First-principles data

Calculations on ZrGeO4 (I-4m2) (at 2 GPa) with PET-OMat-S (machine-learned potential) yield a mean atomic volume of 12.7 Å³ per atom. When ZrGeO4 (I41/a) at ambient pressure is measured, the volume is 10.41 Å³/atom (diffraction).
Calculations on CrVS₄ (No. 187) (-0.75% biaxial strain in the (0001) plane) with PBE+D3(BJ) yield a mean atomic volume of 15.7 Å³ per atom.
Calculations on LiBiHf₂O₆ (No. 123) with r2SCAN meta-GGA yield a mean atomic volume of 13.5 Å³ per atom.
With DFT (PBEsol), we obtain for Ga₅P₂As₂Sb (No. 8) (-4.5% biaxial strain in the (001) plane) a mean atomic volume of 21.3 Å³ per atom.
Calculations on ScBi₂FeO₆ (No. 146) (+2% biaxial strain in the (0001) plane) with SevenNet-l3i5 (machine-learned potential) yield a mean atomic volume of 13.8 Å³ per atom.
Calculations on HfMo₂N₃ (No. 12) (C2/m order with 33% unlike pairs) with r2SCAN meta-GGA yield a mean atomic volume of 10.6 Å³ per atom.
Calculations on ε-InSe (+1% biaxial strain in the (0001) plane) with PBE+D3(BJ) yield a mean atomic volume of 29.4 Å³ per atom.
With DFT (PBE), we obtain for CaCO₃ (No. 62) (+1% biaxial strain in the (010) plane) a mean atomic volume of 13.1 Å³ per atom. Experiment gives unstrained CaCO3 (Pnma) a volume of 11.35 Å³/atom (diffraction).
Calculations on HfTiO4 (P21/c) with r²SCAN+D3(BJ)-ATM yield a mean atomic volume of 11.4 Å³ per atom.
Calculations on Ge₃Si₃N₈ (No. 44) (+1.5% biaxial strain in the (001) plane) with PET-MAD-S 1.6 (machine-learned potential) yield a mean atomic volume of 9.2 Å³ per atom.
Calculations on HfW₂TaSi₄ (No. 6) with DFT (PBEsol) yield a mean atomic volume of 14.9 Å³ per atom.
With DFT (PBEsol), we obtain for ferberite (FeWO4) (P2/c) (no spin) a mean atomic volume of 9.8 Å³ per atom. Measurements on FeWO4 (P2/c) find a volume of 11.66 Å³/atom (diffraction).
With r2SCAN meta-GGA, we obtain for Mg2GeO4 (P-3m1) (+1.6% uniaxial strain along [11-20]) a mean atomic volume of 11.0 Å³ per atom. In experiments on unstrained Mg2GeO4 (Fd-3m), the volume is 10.01 Å³/atom (diffraction).
Calculations on RhCuAl₄ (No. 65) (at 5 GPa) with DFT (PBEsol) yield a mean atomic volume of 15.6 Å³ per atom.
Calculations on CoFe (No. 187) (-1% biaxial strain in the (0001) plane) with DFT (PBE) yield a mean atomic volume of 11.2 Å³ per atom. Measurements on unstrained CoFe (Pm-3m) find a volume of 11.66 Å³/atom (diffraction).
Calculations on Ni₂PI (No. 8) (+2.4% biaxial strain in the (001) plane) with DFT (PBE) yield a mean atomic volume of 18.7 Å³ per atom.